Simulation summary

Crystal & Symmetry & System & Functional & Remark & Volume [Å3/atom] & experiment \\
\hline
ordered WGe0.5Si1.5 & Pm & uniaxially strained by -1.5% along [001] & SevenNet-l3i5 (machine-learned potential) & - & 14.0 & - \\
BAlP2 & P-4m2 & - & PET-OMat-S (machine-learned potential) & - & 16.0 & - \\
anti-NiAs-type NbN & - & +1% equibiaxial strain in (0001) & r²SCAN & - & 10.8 & unstrained NbN (P63/mmc): volume = 10.55 Å³/atom (diffraction) \\
Ru3Co2Ga5 & R-3m & - & PBE & - & 13.2 & - \\
Zn4GeBr4 & P-43m & - & PBEsol & - & 26.4 & - \\
Mg3SSeTe & P3m1 & - & SevenNet-0 (machine-learned potential) & - & 27.9 & - \\
NaC & I4_1/acd & - & PBEsol+D3(BJ) & - & 16.8 & volume = 18.29 Å³/atom (diffraction) \\
Y2Sc3In2N7 & Imm2 & - & PET-MAD-S 1.6+D3(BJ) (machine-learned potential) & - & 12.5 & - \\
MgGe2SnO5 & P3m1 & - & LDA & doubtful: it relaxed to a cell whose proportions differ from the given one's by over 8% & 13.6 & - \\
YGa3Al2N6 & Cm & - & PBE & - & 12.3 & - \\
Sn2Si6C5Ge3 & P3m1 & - & GFN1-xTB (tight binding) & - & 15.4 & - \\
HfTiO4 & P-4m2 & - & LDA & - & 10.0 & - \\
LuFe2B2C & I4/mmm & - & PET-OMat-S (machine-learned potential) & - & 10.8 & - \\
TiSi2O6 & C222 & - & PBEsol & - & 15.8 & - \\
half-Heusler MnNiSb & - & - & r²SCAN & - & 17.0 & volume = 17.35 Å³/atom (diffraction) \\
Pt5Se4 & P21/c & -3% biaxial strain in the (001) plane & r²SCAN & - & 18.2 & unstrained Pt5Se4 (P21/c): volume = 18.35 Å³/atom (diffraction) \\
HfNiSi2 & Pmn2_1 & - & PET-OMat-S (machine-learned potential) & - & 14.2 & - \\
Ti3Fe6Sn2C & P-3m1 & - & SevenNet-l3i5 (machine-learned potential) & - & 13.2 & - \\
GeSc2Se2Te2 & I-4m2 & - & r²SCAN & - & 26.6 & - \\
InGaAl2P4 & Cm & - & PET-OMat-S (machine-learned potential) & - & 22.1 & - \\
InGaAl2O6 & R3 & -2.4% equibiaxial strain in (0001) & MACE-MPA-0 (machine-learned potential) & - & 9.7 & - \\
Mg4H7F & Amm2 & -0.5% uniaxial strain along [010] & PET-MAD-S 1.6 (machine-learned potential) & - & 10.1 & - \\
ordered MoS0.25Se1.75 & Pm & - & PBE+D3(BJ) & - & 19.4 & - \\
ordered Sn0.2Si0.8 & Imma & - & PET-MAD-S 1.6 (machine-learned potential) & - & 22.8 & - \\
paraelectric SnPS3 & - & - & MACE-MPA-0 (machine-learned potential) & - & 24.7 & volume = 22.66 Å³/atom (diffraction) \\
TiOF2 & P4/mmm & - & PET-OMat-S (machine-learned potential) & - & 14.4 & - \\
ordered Cd0.75Zn0.25Se & P-43m & - & CHGNet 0.3.0 (machine-learned potential) & - & 28.2 & - \\
Hg2Zn2P2BrCl & P3m1 & - & PET-OMAD-S (machine-learned potential) & - & 24.3 & - \\
ZrGeO4 & Cmmm & - & TPSS & - & 11.4 & ZrGeO4 (I41/a): volume = 10.41 Å³/atom (diffraction) \\
GaAlBN3 & P3m1 & at p = 8 GPa & PBE & - & 9.1 & - \\
ordered PdGe0.5Si0.5 & Pmn2_1 & -1% equibiaxial strain in (100) & PBEsol & - & 15.2 & - \\
w-BN & P6_3mc & -2% equibiaxial strain in (11-20) & PBEsol & - & 5.7 & unstrained BN (F-43m): volume = 5.91 Å³/atom (diffraction) \\